Simulation summary

Ag3VTe4 (P-43m) (+2% biaxial strain in the (110) plane) was studied in HISS, where its calculated smallest direct gap equals 1.561 eV, its energy relative to the unstrained cell equals 2.423 meV/atom and its mean in-plane stress, positive in tension equals 0.549 GPa. MgZnO2 (P-4m2) was studied in MS2, where its calculated smallest direct gap equals 1.784 eV. In the lab, MgZnO2 (alloy, P63mc) shows a band gap of 4.5 eV (film).